Simulation summary

argyrodite-type Ag7AsS6 | revPBE | unit-cell edge length a 10.809 Å [measured: a = 10.475 Å (diffraction)]
indium trihydroxide (In(OH)3) in R-3 | DFT (PBE) | unit-cell edge length a 11.438 Å | unit-cell parameter c 6.932 Å
covellite cupric sulfide | HSE06 hybrid DFT | unit-cell edge length a 3.809 Å | unit-cell parameter c 16.421 Å [measured: a = 3.79 Å (covellite)]
α-WB in I41/amd | r²SCAN+D4 | unit-cell edge length a 3.122 Å | unit-cell parameter c 16.848 Å [measured: a = 3.11, c = 16.92 Å (tetragonal)]
GdIr2 in Fd-3m | r²SCAN+D4 | unit-cell edge length a 7.543 Å [measured: a = 7.55 Å (diffraction)]
Sr-åkermanite (Sr2MgSi2O7) in P-421m | revTPSS | unit-cell edge length a 8.048 Å | unit-cell parameter c 5.177 Å [measured: a = 8.011, c = 5.164 Å (295 K, powder XRD)]
pyromorphite (lead chloride phosphate) | BLYP | unit-cell edge length a 10.391 Å | unit-cell parameter c 7.452 Å [measured: a = 9.993 Å (apatite)]
åkermanite (dicalcium magnesium disilicate) | rev-vdW-DF2 | unit-cell edge length a 7.842 Å | unit-cell parameter c 4.999 Å [measured: a = 7.843, c = 5.01 Å (akermanite (melilite type))]
alpha-caesium lead chloride | LAK | unit-cell edge length a 5.715 Å [measured: a = 5.599 Å (cubic perovskite, above 47 C)]
vysotskite (palladium monosulfide) | revPBE | unit-cell edge length a 6.558 Å | unit-cell parameter c 6.708 Å [measured: a = 6.443, c = 6.623 Å (tetragonal)]
rock-salt potassium bromide | optB88-vdW | unit-cell edge length a 6.559 Å [measured: a = 6.597 Å (rock salt)]
CaC2-type barium dicarbide | vdW-DF-cx | unit-cell edge length a 4.319 Å | unit-cell parameter c 7.193 Å [measured: a = 4.396, c = 7.109 Å (tetragonal, CaC2 type)]
L12 YPt3 in Pm-3m | vdW-DF3-opt2 | unit-cell edge length a 4.094 Å [measured: a = 4.076 Å (diffraction)]
tetragonal cerium dicarbide | HSE06 hybrid DFT | unit-cell edge length a 3.876 Å | unit-cell parameter c 6.465 Å [measured: a = 3.878, c = 6.473 Å (tetragonal)]
Hg2Pt in P4/mmm | PBE+D3 | unit-cell edge length a 4.744 Å | unit-cell parameter c 2.959 Å [measured: a = 4.675, c = 2.918 Å (Hg2Pt type, tetragonal)]
AlB2-type manganese diboride | RPBE | unit-cell edge length a 3.018 Å | unit-cell parameter c 2.988 Å [measured: a = 3.006, c = 3.037 Å (powder X-ray diffraction)]
TiS3 in P21/m | r²SCAN+rVV10 | unit-cell edge length a 4.996 Å | cell length b 3.402 Å | unit-cell parameter c 8.818 Å | ∠(a, c) 97.44 degrees [measured: a = 4.948, b = 3.379, c = 8.748 Å (single crystal, single-crystal X-ray diffraction, on the paper's own axes)]
Fe2Mo3O8 in P63mc | r²SCAN+D4 | unit-cell edge length a 5.765 Å | unit-cell parameter c 9.871 Å [measured: a = 5.782, c = 10.053 Å (kamiokite)]
rock-salt thorium(IV) carbide | BLYP | unit-cell edge length a 5.427 Å [measured: a = 5.346 Å (fcc)]
B2 AlSc | revTPSS | unit-cell edge length a 3.354 Å [measured: a = 3.45 Å (CsCl type, 298 K)]
CsCl-type OsTi | RPBE | unit-cell edge length a 3.111 Å [measured: a = 3.077 Å (B2)]
chalcopyrite copper iron disulfide | LAK | unit-cell edge length a 5.368 Å | unit-cell parameter c 10.642 Å [measured: a = 5.289, c = 10.423 Å (diffraction)]
skutterudite CeRu4Sb12 | r²SCAN+D4 | unit-cell edge length a 9.295 Å [measured: a = 9.266 Å (filled skutterudite)]
LuN in Fm-3m | BEEF-vdW | unit-cell edge length a 4.783 Å [measured: a = 4.766 Å (rock-salt)]